{"formula": "GeTiO3", "case": "Al substituting for Ge in a sheet, 1 in 6", "xc": "LDA", "remark": "doubtful", "electron affinity (EA) [eV]": 4.58}
{"formula": "Cd1 Mg1 O6 Zn4", "sg": "R3, #146", "xc": "GGA-PBE", "E_f [eV atom⁻¹]": -1.56}
{"formula": "ordered MgSn0.5Si0.25Ge0.25N2", "sg": "P1, #1", "xc": "SevenNet-0 (machine-learned potential)", "average volume per atom [Å³/atom]": 12.9}
{"formula": "GeO2", "sg": "C2/m", "case": "V substituting for Ge (5-fold site), 1 in 12", "xc": "HSE06+D3(BJ)-ATM", "calculated energy of the lowest unoccupied state relative to the highest occupied state [eV]": 2.753, "total spin magnetic moment of the cell [Bohr magnetons]": 1, "max. atomic spin moment ms [Bohr magnetons]": 0.718}
{"formula": "(11-20) Al2 Ni1 surface", "sg": "P-3m1, #164", "case": "7.0 Å thick film", "xc": "LDA (VWN)", "calculated band gap [eV]": 0.00}
{"formula": "Mn1 Se1", "sg": "R-3m, #166", "case": "neutral interstitial hydrogen atom, 28-site supercell, μ_Se at the Se-rich limit", "xc": "PET-OMat-S (machine-learned potential)", "energy of formation [eV]": 1.16}
{"formula": "Mo1 Si6 W2", "sg": "C222, #21", "xc": "PET-MAD-S 1.6 (machine-learned potential)", "remark": "without LO-TO splitting", "ω_max(Γ) [cm⁻¹]": 424}
{"formula": "Pd1 Pt1 Se2 Te2", "sg": "Pm, #6", "case": "nanosheet, 2-layer slab", "xc": "PBE+D3(BJ)", "density of states N(E) averaged over approximately EF ± 0.2 eV [states/eV per atom]": 0.296}
{"formula": "SnGeS2Se2", "sg": "Pm", "case": "sheet, 1 layer", "xc": "r²SCAN+D3(BJ)", "cleavage energy Ecl [J/m²]": 0.30}
{"formula": "In1 Te1", "sg": "P-6m2, #187", "xc": "HSE06@PBE", "calculated band gap [eV]": 0.71, "experiment": "In1 Te1 (tetragonal TlSe-type, I4/mcm): band gap 0.4 eV (77 K, scanning tunnelling spectroscopy)"}
{"formula": "Cr1 Si1 Te3", "sg": "R-3, #148", "case": "nanosheet, 2-layer slab", "xc": "r²SCAN", "calculated band gap [eV]": 0.80, "experiment": "bulk Cr1 Si1 Te3 (layered rhombohedral R-3): band gap 0.4 eV (single crystal, 300 K, UV-visible absorption)"}
{"formula": "Ge2 Sb1 Sc1 Se5", "sg": "P3m1, #156", "case": "nanosheet, 1 monolayer", "xc": "rev-vdW-DF2", "remark": "doubtful", "E_vac − E_VBM [eV]": 5.11}